{"compound": "rhombohedral NaLaS2", "space_group": "R-3m", "method": "r2SCAN", "static dielectric constant κ": 13.8}
{"compound": "orthorhombic K2NaLiZn2Te4", "space_group": "C222", "method": "r2SCAN+D3(BJ)-ATM", "static dielectric constant κ": 12.7}
{"compound": "rhombohedral Ga4AlBN6", "space_group": "R3", "system": "+1% [0001] uniaxial strain", "method": "PBEsol", "static dielectric constant κ": 10.4}
{"compound": "monoclinic Sc2AlGaN4", "space_group": "C2/m", "method": "PBEsol", "static dielectric constant κ": 37.1}
{"compound": "trigonal K4SeSO6", "space_group": "P3m1", "system": "under biaxial strain of -1% in the (0001) plane", "method": "r2SCAN", "static dielectric constant κ": 7.7}
{"compound": "quartz-type GeO2", "system": "under biaxial strain of -1.5% in the (0001) plane", "method": "SG4", "static dielectric constant κ": 6.4, "measured": "unstrained GeO2 (P42/mnm): static permittivity = 14.5 (single crystal, in the basal plane, infrared reflectance)"}
{"compound": "K2CdSnS4", "space_group": "C2", "method": "r2SCAN+D3(BJ)", "static dielectric constant κ": 8.6}
{"compound": "cubic LiZrPdGa", "space_group": "F-43m", "method": "PBEsol", "remark": "doubtful", "static dielectric constant κ": 27.1}
{"compound": "rhombohedral double perovskite Ba2BiTaO6", "system": "pressure: 15 GPa", "method": "PBEsol", "static dielectric constant κ": 42.0}
{"compound": "monoclinic Ca2AlGaSb2O10", "space_group": "C2", "method": "r2SCAN", "static dielectric constant κ": 11.8}
{"compound": "triclinic KGaGeSeS3", "space_group": "P1", "method": "PBEsol", "static dielectric constant κ": 8.2}
{"compound": "rhombohedral YSbO3", "space_group": "R3m", "system": "pressure: 1.5 GPa", "method": "LDA", "static dielectric constant κ": 8.9}
{"compound": "monoclinic BaPdS2O6", "space_group": "C2/c", "system": "at the lattice parameters of BaPdSe2O6", "method": "PBEsol", "static dielectric constant κ": 8.6}
{"compound": "monoclinic Rb4SiCN4", "space_group": "C2/m", "method": "PBEsol", "remark": "doubtful", "static dielectric constant κ": 8.8}
{"compound": "CdZn3SSe3", "space_group": "Cm", "method": "PBEsol", "remark": "doubtful", "static dielectric constant κ": 10.4}
{"compound": "monoclinic BiAlS3", "space_group": "P2_1/m", "method": "PBEsol", "static dielectric constant κ": 27.5}